First-principles data

PET-OMat-S (machine-learned potential) predicts that MgTiNi₂ [Fm3̄m] has a polycrystalline longitudinal elastic wave velocity vl of 5.757 km s⁻¹, a transverse sound velocity vt of the polycrystalline aggregate of 2.949 km s⁻¹ and a Debye characteristic temperature from elastic data of 412.2 K.
DFT (LDA) predicts that GaBAsSb [I2₁2₁2₁] has a hole conductivity effective mass (directional harmonic mean) of 0.151 m_e.
DFT-PBEsol predicts that Mg₃HgSe₂Te₂ [R3m] has a C13 of 29.00 GPa, a C33 of 65.68 GPa, a C44 of 12.01 GPa, a Hill-averaged Poisson ratio of 0.355, a polycrystalline longitudinal elastic wave velocity vl of 3.549 km s⁻¹ and a transverse sound velocity vt of the polycrystalline aggregate of 1.684 km s⁻¹.
HSE12 gives NbOsBi [F-43m] (on the lattice of NbOsSb) (remark: without LO-TO splitting) a highest Γ-point phonon frequency of 212 1/cm.
r2SCAN+rVV10 gives CsLiMgS₂ [C2/m] a hole conductivity effective mass (directional harmonic mean) of 1.514 m_e.
DD-RSH-CAM predicts that Ca2ZnO3 [P21/m] has a calculated band gap Eg of 6.23 eV.
DFT-PBEsol gives Li₂LaScTe₄ [P2/m] a min. optical phonon freq. at Γ (imag. as negative) of 45.13 1/cm.
DFT-HSE06 predicts that La₃Y₃Li₃Mg₂Al [Imm2] has a formation enthalpy of -0.10 eV/atom.
MACE-MPA-0 (machine-learned potential) predicts that zinc blende CdTe [F4̄3m] (+0.8% [110] uniaxial strain) has an E_strained − E_unstrained of 0.239 meV atom⁻¹ and a stress along the uniaxial loading direction (positive for tension) of 0.259 GPa.
PBEsol+SOC predicts that Zr4FePd [P4/mmm] has a net magnetization of 0.14 μB per atom.
GW (G₀W₀@HSE06) gives LiHfPtTl [F4̄3m] a calculated Eg^dir of 2.267 eV.
DFT-PBEsol gives ScBiSbInO6 [R3] (at 2 GPa) a min. optical phonon freq. at Γ (imag. as negative) of 89.75 1/cm, a mean electronic dielectric constant ε∞ of 5.838, an orientationally averaged refractive index in the long-wavelength limit of 2.416 and an extraordinary minus ordinary refractive index of -0.119.
SOGGA predicts that MgPd₂Ga [P4/mmm] has a min. optical phonon freq. at Γ (imag. as negative) of 122.8 1/cm.
DFT-HSE06 gives NbFeNiSi₂ [I4̄m2] (fixed ZrFeNiSi₂ cell) a density of states within about 0.2 eV of the Fermi energy of 0.409 states/eV per atom.
DFT (LDA) gives GeSi₂ [C2/m] (remark: doubtful: it includes the strain energy of another functional's geometry) a formation enthalpy of 0.01 eV/atom.
BEEF-vdW predicts that Ga [R3̄m] has an atomic volume of 23.6 Å³ per atom. In experiments on Ga (Cmcm), the volume is 18.68 Å³/atom (257 K, diffraction).